{"formula": "antiperovskite SnCa₃O", "sg": "No. 221", "case": "under uniaxial strain of -0.75% in the [111] direction", "xc": "HSE12s", "calculated smallest direct gap [eV]": 0.387, "energy relative to the unstrained cell [meV/atom]": 0.552, "uniaxial stress, positive in tension [GPa]": -0.991}
{"formula": "Fe2Ga2O5", "sg": "P-3m1", "case": "no spin", "xc": "r2SCAN-L", "remark": "doubtful: it includes the strain energy of another functional's geometry", "energy relative to the ferromagnetic start [meV per Fe atom]": 847.1}
{"formula": "Ti2NiZn5", "sg": "I4/mmm", "case": "+1% biaxial strain in the (110) plane", "xc": "GGA-PBEsol", "density of states within about 0.2 eV of the Fermi level [states/eV per atom]": 0.658, "energy relative to the unstrained cell [meV/atom]": 0.921, "mean in-plane stress, positive in tension [GPa]": 1.222}
{"formula": "SnCrO₂", "sg": "No. 194", "case": "spin spiral, turn angle 90°", "xc": "AM05", "net magnetic moment [μB per atom]": 0.00}
{"formula": "Gd2BiO2", "sg": "I4/mmm", "case": "+1.5% shear strain between [100] and [001]", "xc": "r2SCAN meta-GGA", "net magnetic moment [μB per atom]": 2.80}
{"formula": "TiCsS₂", "sg": "No. 160", "xc": "HSE06 hybrid DFT", "remark": "doubtful", "calculated band gap [eV]": 1.68}
{"formula": "Rb2CaMgSb2", "sg": "P-4m2", "case": "+1% uniaxial strain along [001]", "xc": "r2SCAN meta-GGA", "energy relative to the unstrained cell [meV/atom]": 0.279, "uniaxial stress, positive in tension [GPa]": 0.252}
{"formula": "Pt₃Pd₃Fe₂", "sg": "No. 69", "xc": "DFT-LDA", "remark": "doubtful: it includes the strain energy of another functional's geometry", "formation energy [eV per atom]": -0.07}
{"formula": "Mo₄WNb₂", "sg": "No. 42", "case": "pressurized to 6 GPa", "xc": "r2SCAN meta-GGA", "longest distance from W to its first shell of neighbours [Å]": 3.211, "change in volume [%]": -2.272}
{"formula": "TiZr₃Sb₂As₂", "sg": "No. 164", "case": "P3m1-type order, 5% pairs of dissimilar atoms", "xc": "PET-MAD-S 1.6 (machine-learned potential)", "remark": "doubtful: a label or description may not fit the structure that was computed", "formation energy [eV per atom]": -1.06}
{"formula": "AlB₄N₂P₃", "sg": "No. 160", "xc": "SOGGA", "density of states within about 0.2 eV of the Fermi level [states/eV per atom]": 0.136}
{"formula": "C₆H₈Cl₆Cu₂N₄", "sg": "No. 2", "case": "biaxially strained by -2.4% in the (001) plane", "xc": "r2SCAN+D3(BJ)", "remark": "not the ground state; doubtful", "hole mass (harmonic mean over directions) [m_e]": 1.512}
{"formula": "TiF3", "sg": "Pm-3m", "xc": "SOGGA", "volume [Å³ per atom]": 14.8, "measured": "TiF3 (R-3c): volume = 14.53 Å³/atom (diffraction)"}
{"formula": "Co₆W₇", "sg": "No. 166", "xc": "r2SCAN+SOC", "density of states within about 0.4 eV of the Fermi level [states/eV per atom]": 0.815}
{"formula": "VTaCN", "sg": "No. 166", "xc": "SevenNet-0 (machine-learned potential)", "volume [Å³ per atom]": 10.0}
{"formula": "BAl6P6Sb", "sg": "R3m", "xc": "PET-OMAD-S (machine-learned potential)", "elastic constant C44 [GPa]": 35.80, "Poisson's ratio (Hill average)": 0.300, "Vickers hardness (empirical estimate) [GPa]": 5.643, "longitudinal speed of sound in a polycrystal [km/s]": 6.805, "transverse speed of sound in a polycrystal [km/s]": 3.638, "elastic Debye temperature [K]": 444.4}
{"formula": "Ni₁₅Pt", "sg": "No. 187", "xc": "EAM (force field)", "lowest optical phonon at the zone centre (negative if imaginary) [cm⁻¹]": 81.00}
{"formula": "HfSn₂F₈", "sg": "No. 12", "xc": "rev-vdW-DF2", "volume [Å³ per atom]": 17.0}
{"formula": "BiNiPd₆", "sg": "No. 123", "case": "under uniaxial strain of +1% in the [001] direction", "xc": "r2SCAN meta-GGA", "net magnetic moment [μB per atom]": 0.25}
{"formula": "Pt₂Nb₃Hf₃", "sg": "No. 25", "case": "under uniaxial strain of -4.5% in the [010] direction", "xc": "PET-OMAD-S (machine-learned potential)", "energy relative to the unstrained cell [meV/atom]": 29.76, "uniaxial stress, positive in tension [GPa]": -12.14}
{"formula": "C₄H₁₆Cl₆N₂Pt", "sg": "No. 71", "case": "pressurized to 4 GPa", "xc": "r2SCAN+D3(BJ)", "remark": "doubtful", "hole mass (harmonic mean over directions) [m_e]": 3.602}
{"formula": "AgSeO₃", "sg": "No. 11", "xc": "r2SCAN meta-GGA", "volume [Å³ per atom]": 12.4}
{"formula": "Cu5Ge", "sg": "R32", "case": "+1.5% uniaxial strain along [11-20], other dimensions held", "xc": "vdW-DF3-opt2", "density of states within about 0.2 eV of the Fermi level [states/eV per atom]": 0.281}
{"formula": "TiW₃Zr₂C₆", "sg": "No. 99", "case": "biaxially strained by +2% in the (100) plane", "xc": "r2SCAN meta-GGA", "lattice constant c [Å]": 13.63, "density [g/cm³]": 10.31, "mean distance to the nearest neighbour [Å]": 2.198, "shortest distance from Zr to its first shell of neighbours [Å]": 2.246, "longest distance from Zr to its first shell of neighbours [Å]": 2.350, "strain normal to the (100) plane [%]": -1.325}